First-principles data

When Ra2Mg (space group I4/mmm) is calculated with anisotropic Eliashberg theory in PBEsol, the superconducting transition temperature from anisotropic Eliashberg theory is 0.0 K.
We ran anisotropic Eliashberg theory in PBEsol on ScMgZr (space group P4mm) and found that its superconducting transition temperature from anisotropic Eliashberg theory is 1.7 K.
When LuHfW3Re (space group R3m) is calculated with anisotropic Eliashberg theory in PBEsol, the superconducting transition temperature from anisotropic Eliashberg theory is 0.0 K.
We ran anisotropic Eliashberg theory in PBEsol on ScAlB4 (space group P6/mmm) and found that its superconducting transition temperature from anisotropic Eliashberg theory is 0.0 K.
When LiAl3 (space group P63/mmc) is calculated with anisotropic Eliashberg theory in PBEsol, the superconducting transition temperature from anisotropic Eliashberg theory is 1.3 K.
When ThBiPo (space group P4/nmm) is calculated with anisotropic Eliashberg theory in PBEsol, the superconducting transition temperature from anisotropic Eliashberg theory is 0.0 K.
When rock salt hafnium carbide is calculated with anisotropic Eliashberg theory in PBEsol, the superconducting transition temperature from anisotropic Eliashberg theory is 0.0 K.
We ran anisotropic Eliashberg theory in PBEsol on TaC (space group P63/mmc) and found that its superconducting transition temperature from anisotropic Eliashberg theory is 0.0 K. Measurements on TaC (NaCl structure, Fm-3m) find a superconducting temperature of 10 K (approximate).
When LiTi2TcIn2 (space group P4/mmm) is calculated with anisotropic Eliashberg theory in PBEsol, the superconducting transition temperature from anisotropic Eliashberg theory is 2.9 K.
We ran anisotropic Eliashberg theory in PBEsol on TiNb2Mo (space group F-43m) and found that its superconducting transition temperature from anisotropic Eliashberg theory is 15.2 K.
When YRhSn (space group P-62m) is calculated with anisotropic Eliashberg theory in PBEsol, the superconducting transition temperature from anisotropic Eliashberg theory is 2.7 K.
We ran anisotropic Eliashberg theory in PBEsol on OsBe2 (space group Fd-3m) and found that its superconducting transition temperature from anisotropic Eliashberg theory is 2.1 K. Experiment gives OsBe2 (P63/mmc) a superconducting temperature of 3.07 K.
We ran anisotropic Eliashberg theory in PBEsol on LiPtAl2 (space group Fm-3m) and found that its superconducting transition temperature from anisotropic Eliashberg theory is 0.0 K.
When Nb2BAs (space group P63/mmc) is calculated with anisotropic Eliashberg theory in PBEsol, the superconducting transition temperature from anisotropic Eliashberg theory is 0.0 K.
We ran anisotropic Eliashberg theory in PBEsol on Li2IrGa3 (space group P-3m1) and found that its superconducting transition temperature from anisotropic Eliashberg theory is 4.7 K.
When TiMo2B4 (space group Immm) is calculated with anisotropic Eliashberg theory in PBEsol, the superconducting transition temperature from anisotropic Eliashberg theory is 1.0 K.
When MgPb2H (space group P4/nmm) is calculated with anisotropic Eliashberg theory in PBEsol, the superconducting transition temperature from anisotropic Eliashberg theory is 6.3 K.
We ran anisotropic Eliashberg theory in PBEsol on CaB2 (space group P6/mmm) and found that its superconducting transition temperature from anisotropic Eliashberg theory is 47.6 K.
We ran anisotropic Eliashberg theory in PBEsol on dyscrasite (Ag3Sb) (space group Pmm2) and found that its superconducting transition temperature from anisotropic Eliashberg theory is 1.2 K.
When lanthanum disilicide (space group P6/mmm) is calculated with anisotropic Eliashberg theory in PBEsol, the superconducting transition temperature from anisotropic Eliashberg theory is 10.5 K. As measured, LaSi2 (I41/amd) has a superconducting temperature of 2.3 K (from the heat capacity).
We ran anisotropic Eliashberg theory in PBEsol on Mg2PdSi2 (space group I41/amd) and found that its superconducting transition temperature from anisotropic Eliashberg theory is 2.7 K.
When HfTaSe (space group P4/nmm) is calculated with anisotropic Eliashberg theory in PBEsol, the superconducting transition temperature from anisotropic Eliashberg theory is 1.0 K.
When LuIn3 (space group Pm-3m) is calculated with anisotropic Eliashberg theory in PBEsol, the superconducting transition temperature from anisotropic Eliashberg theory is 0.4 K. Experiment gives it a superconducting temperature of 0.24 K.
When LiLuHg2 (space group Fm-3m) is calculated with anisotropic Eliashberg theory in PBEsol, the superconducting transition temperature from anisotropic Eliashberg theory is 1.9 K.